DFT results

* 4H-SiC [P63mc], (10-10) surface, 10.7 Å film, hydrogen-capped: HSE06 ionization energy 5.6 eV
* PtCrTe₄(101̄0) slab [P3̄m1, no. 164], 6.9 Å film: PBEsol electron work function 5.0 eV
* SnGe [R-3m]: PBE near-Fermi-level density of states (DOS, window half-width ≈ 0.4 eV) 0.068 states/eV per atom
* PtRh(101̄0) slab [R3̄m, no. 166], 4.7 Å film: PET-OMat-S (machine-learned potential) surface energy γ 1.9 J/m2
* Zr [Cmcm, no. 63]: PBE V/N 23 Å³/atom; vs measured: Zr (Im-3m): volume = 23.72 Å³/atom (diffraction)
* HfRh3 [Pm-3m]: optB88-vdW calculated energy band gap 0.0 eV; vs measured: band gap = 0 eV (Cu3Au type, a metal, no gap)
* diamond cubic Si(111) slab [Fd3̄m, no. 227], 12.6 Å film, hydrogen-capped: r²SCAN electron affinity χ 3.7 eV
* HgCdSe₂(112̄0) slab [P3m1, no. 156], 4.3 Å film: PBEsol calculated energy band gap 1.7 eV
* TiSTe, two-dimensional crystal: PBEsol (remark: doubtful) electron work function 5.1 eV
* zinc-blende GaN [F-43m], Eu substituting for Ga, 1 in 16: MACE-MPA-0 (machine-learned potential) ΔE_sub 0.7 eV
* SnPbI₆ [R3, no. 146]: PBE+D3(BJ) elastic modulus C13 7.94 GPa, elastic modulus C33 20.47 GPa, elastic modulus C44 5.63 GPa, Poisson's ratio (Hill) 0.299
* Mo₂NbTaP₄ [Amm2, no. 38], Mo-site Pb (PbMo) (site 1 of 2), 1 in 6: vdW-DF-cx (remark: doubtful: it includes the strain energy of another functional's geometry) ΔE_sub 5.1 eV
* TiPbO₂S [P4mm, no. 99], neutral missing S atom (VS), 30-atom cell: PBE mean radial shift ⟨Δr⟩ of the defect's first neighbours (negative if inward) 0.201 angstrom, largest displacement magnitude among host-lattice atoms 0.201 angstrom
* TiYGe [P4/nmm, no. 129], neutral Y self-interstitial (Yᵢ), 24-atom cell: r²SCAN largest displacement magnitude among host-lattice atoms 0.340 angstrom
* hexagonal GaTe, two-dimensional crystal, 3 layers: PBE+D3 ionization energy 4.7 eV; vs measured: GaTe (C2/m): ionisation energy = 4.95 eV
* Sn₃PbO₈ [Cmmm, no. 65]: PBEsol length of lattice vector a 6.810 angstrom, unit-cell parameter b 6.830 angstrom, c-axis lattice parameter 6.521 angstrom, ρ_calc 7.570 g cm⁻³, ⟨dNN⟩ 2.077 angstrom, minimum distance between any two atoms 2.063 angstrom
* C49 HfSi₂(001) slab [Cmcm, no. 63], 3.6 Å film: r²SCAN electron work function 4.4 eV; vs measured: HfSi2 (Cmcm): work function = 4.51 eV (298 K)
* TiHfSi₂O₈ [I4̄m2, no. 119], neutral Ti-on-Si antisite defect (TiSi) (site 2 of 2), 36-atom cell, from the pure elements: SevenNet-0 (machine-learned potential) defect formation enthalpy ΔHf 0.5 eV
* Au₂Ba(112̄0) slab [P6/mmm, no. 191], 4.8 Å film: PBE (remark: doubtful: it includes the strain energy of another functional's geometry) surface energy γ 0.6 J/m2
* HfSiO4 [F-43m], (110) surface, 8.7 Å film: HSE06@PBE electron affinity χ 4.6 eV
* MoWN [Imma, no. 74]: r²SCAN near-Fermi-level density of states (DOS, window half-width ≈ 0.2 eV) 0.487 states/eV per atom
* Ca₂Si₃C [R32, no. 155], C-site P (PC), 1 in 4: PBEsol near-Fermi-level density of states (DOS, window half-width ≈ 0.4 eV) 0.318 states/eV per atom
* Sn₄Ge₃(001) slab [C2/m, no. 12], 18.5 Å film: PBEsol near-Fermi-level density of states (DOS, window half-width ≈ 0.2 eV) 0.480 states/eV per atom
* GeSc₂Te₄ [I4̄m2, no. 119], Ge-site Al (AlGe), 1 in 5: PBEsol length of lattice vector a 5.812 angstrom, c-axis lattice parameter 11.52 angstrom, average bond length at the dopant site (6 nearest neighbors) 2.848 angstrom, volume change per atom -0.460 %